First-principles data

[AM05] Pt₃CdO₆ (space group Cmmm), lattice fixed to that of Pt₃ZnO₆: calculated band gap = 0.3 eV
[rev-vdW-DF2] Sn3CdO4 (space group Cm): calculated band gap = 0.9 eV
[DFT (PBE)] In3GaN4 (space group Pm) (remark: doubtful: the gap is so narrow that the bands may be crossed or inverted): calculated band gap = 0.1 eV
[PBE0@PBE] alpha-cristobalite silica (space group P4₁2₁2): calculated band gap = 8.2 eV [measured: SiO2 (quartz, P3121): band gap 9.0 eV (approximate)]
[DFT (PBEsol)] VCo₂NiSi₂ (space group Pmc2₁): calculated band gap = 0.0 eV
[DFT (PBE)] Li₂InAlS₄ (space group I4̄): calculated band gap = 3.0 eV
[GLLB-SC] Sc₂Ge₂Te₅ (space group P3̄m1), uniaxial [0001] strain of -3.6%: calculated band gap = 0.9 eV
[HSE06@PBE] H2CdO2 (space group Cm), -1% uniaxial strain along [100]: calculated band gap = 3.2 eV [measured: H2CdO2 (P-3m1): band gap 4.45 eV (nanostructure, 40 nm, optical absorption)]
[GLLB-SC] W2S3Se (space group P3m1), +1% uniaxial strain along [11-20]: calculated band gap = 1.3 eV
[DFT (PBEsol)] Sn₃Si₇ (space group R3m) (remark: doubtful: the gap is so narrow that the bands may be crossed or inverted): calculated band gap = 0.1 eV
[hybrid DFT (HSE06)] YScInN₃ (space group P3m1): calculated band gap = 2.3 eV
[rSCAN] NiFe (space group Pm3̄m): calculated band gap = 0.0 eV
[DFT (r2SCAN)] ice VIII (water) (space group I4₁/amd), biaxially strained by +0.5% in the (001) plane: calculated band gap = 5.9 eV [measured: unstrained H2O (ice, P63/mmc): optical gap 7.4 eV (ultraviolet absorption edge)]
[rSCAN] WReS2Se2, sheet: calculated band gap = 0.0 eV
[RPBE] Fe3CoB4 (space group Pm), +1.5% uniaxial strain along [010]: calculated band gap = 0.0 eV
[PBE0] Pb2ZrTiO6 (space group Pmm2): calculated band gap = 4.1 eV